{"compound": "stannite CZTSe", "system": "ε_biax = +2% in the (110) plane", "method": "DFT-LDA", "remark": "without LO-TO splitting", "top optical phonon [cm⁻¹]": 223, "experiment": "unstrained Cu2ZnSnSe4 (I-4): highest zone-centre phonon 236 cm⁻¹ (powder, Raman)"}
{"compound": "Pt3Se8", "space_group": "R-3", "method": "r2SCAN meta-GGA", "remark": "without LO-TO splitting", "top optical phonon [cm⁻¹]": 216}
{"compound": "Zn2MoO5", "space_group": "C2", "system": "at 6 gigapascals", "method": "r2SCAN meta-GGA", "remark": "without LO-TO splitting", "top optical phonon [cm⁻¹]": 848}
{"compound": "Sb2Al3P5", "space_group": "I-4m2", "system": "at 3 gigapascals", "method": "DFT (PBEsol)", "remark": "without LO-TO splitting", "top optical phonon [cm⁻¹]": 469}
{"compound": "ZnMoN2", "space_group": "P63mc", "method": "r2SCAN meta-GGA", "remark": "without LO-TO splitting", "top optical phonon [cm⁻¹]": 870}
{"compound": "zinc-blende aluminum antimonide", "system": "+2% axial strain in the [110] direction", "method": "r2SCAN meta-GGA", "remark": "without LO-TO splitting", "top optical phonon [cm⁻¹]": 315, "experiment": "unstrained AlSb (F-43m): highest zone-centre phonon 319 cm⁻¹ (infrared reststrahlen reflectivity)"}
{"compound": "K2LiSb", "space_group": "F-43m", "method": "DFT (PBEsol)", "remark": "without LO-TO splitting", "top optical phonon [cm⁻¹]": 206}
{"compound": "MgCu2Ga", "space_group": "P4/mmm", "method": "r2SCAN meta-GGA", "remark": "without LO-TO splitting", "top optical phonon [cm⁻¹]": 303}